With HSE06, we obtain for CdNi2AuN in P4/mmm a volume of 13 Å³/atom.
With r2SCAN, we obtain for NiCuAs in P4/nmm a density of 8.230 g/cm³, a mean distance to the nearest neighbour of 2.410 Å, a lattice constant a of 3.739 Å, a lattice constant c of 5.690 Å and a mean distance from the Cu site to its 10 nearest neighbours of 2.658 Å.
With r2SCAN, we obtain for Ca2LaTaO6 in R-3 (at 5 GPa) a change in volume of -3.464 %.
Calculations on CdMg2OTe2 in C222 with PBEsol yield a lowest optical phonon at the zone centre (negative if imaginary) of 15.40 cm⁻¹.
With r2SCAN+rVV10, we obtain for NiPtAu2 in P2/m a volume of 15 Å³/atom.
With SevenNet-l3i5 (machine-learned potential), we obtain for TiSi3C4 in Pmm2 (under biaxial strain of +1% in the (001) plane, other dimensions fixed) an energy relative to the unstrained cell of 2.755 meV/atom and a mean in-plane stress, positive in tension of 3.947 GPa.
With PBEsol, we obtain for CaMgSe2 in R3m a mean electron effective mass of 0.73 m_e.
With TM, we obtain for Ag2CdTiTe4 in I-42m a formation energy of -0.2 eV/atom.
With HISS, we obtain for L11 PtPd a volume of 15 Å³/atom.
Calculations on Cs2SeI4 in I4/mmm ((001) plane strained biaxially by +2.4%) with CHGNet 0.3.0+D3(BJ) (machine-learned potential) yield a volume of 50 Å³/atom.
With r2SCAN+D3(BJ), we obtain for Sr2AuO2I in R-3m a formation energy of -2.2 eV/atom.
With optB88-vdW+U, we obtain for TaV2MoO6 in R3 (remark: doubtful: the run may have ended in a false, metastable or unconverged electronic or spin state) a net magnetic moment of 0.5 μB/atom.
Calculations on ordered Cd0.5Hg0.5Se0.25S0.75 in C2 with Stillinger-Weber (force field) yield a lowest optical phonon at the zone centre (negative if imaginary) of 84.01 cm⁻¹.
With PBEsol, we obtain for Ag2GaBS4 in I-4 a bulk modulus of 86 GPa.
Calculations on AlNbO4 (aluminum niobate) in F-43m with HSE06 yield a volume of 23 Å³/atom.
With HISS+SOC, we obtain for Rh3P3I5Br in P31m a calculated smallest direct gap of 0.294 eV.
With DD-RSH-CAM, we obtain for Sr3Ti2SnO9 in P-3m1 (-3.6% axial strain along [11-20] at fixed cross-section) a calculated band gap of 5.6 eV.
Calculations on CdCN2 (cadmium cyanamide) in R-3m (under biaxial strain of +3% in the (11-20) plane, other dimensions fixed) with HSE06 yield a calculated smallest direct gap of 3.442 eV.
With r2SCAN+D3(BJ), we obtain for AlGaSSe2 in Cm a lattice constant a of 6.401 Å, a lattice constant b of 3.697 Å, a lattice constant c of 9.462 Å, a density of 4.365 g/cm³, a mean distance to the nearest neighbour of 2.362 Å and a mean distance from S to its nearest neighbour of 2.221 Å.
With HSE06, we obtain for In7PSb6 in I-4m2 a calculated band gap of 0.3 eV.
With MS1, we obtain for NaK3Br4 in Cmmm a mean electron effective mass of 0.40 m_e.
Calculations on V3Al4 in Immm with r2SCAN+D3(BJ)-ATM yield a volume of 14 Å³/atom.
With AM05+SOC, we obtain for WCuAl in P3112 a density of states within about 0.2 eV of the Fermi level of 0.616 states/eV per atom.
With PBEsol, we obtain for Zn2BiSbO6 in R-3 a bulk modulus of 140 GPa.
Calculations on FrFeF6 in R-3 (lattice parameters set to FrOsF6 values) with HSE06 yield a largest spin moment on one atom of 2.632 μB.
Calculations on NaAuO2 (sodium aurate) in Cmcm with PBEsol yield a calculated band gap of 1.0 eV.
Calculations on Zr5VC6 in P-3m1 with PBEsol yield a density of states within about 0.4 eV of the Fermi level of 0.276 states/eV per atom, a shear modulus (Hill average) of 170.4 GPa, a Young's modulus (Hill average) of 415.2 GPa, an elastic constant C11 of 465.1 GPa, an elastic constant C12 of 128.0 GPa and an elastic constant C13 of 142.9 GPa.
With r2SCAN+rVV10, we obtain for Ni2GeO6 in C2/m (remark: without LO-TO splitting) a highest zone-center phonon frequency of 671 cm-1.
Calculations on BaRu2BP in I4mm with r2SCAN+D3(BJ)-ATM yield a volume of 19 Å³/atom.
With r2SCAN+D4, we obtain for Ag3SO4F in P-43m a volume of 14 Å³/atom.
With vdW-DF3-opt2, we obtain for Pt2IrAg in Pmmm a density of states within about 0.2 eV of the Fermi level of 1.308 states/eV per atom and a mean Fermi velocity of 2.593 10⁵ m/s.
Calculations on GaSe (gallium selenide) in P63/mmc (lattice parameters set to GaS values) with PBEsol+D3(BJ) yield a calculated smallest direct gap of 1.664 eV. Experiment gives unstrained GaSe (P63/mmc) a smallest direct gap of 1.97 eV (powder, diffuse reflectance).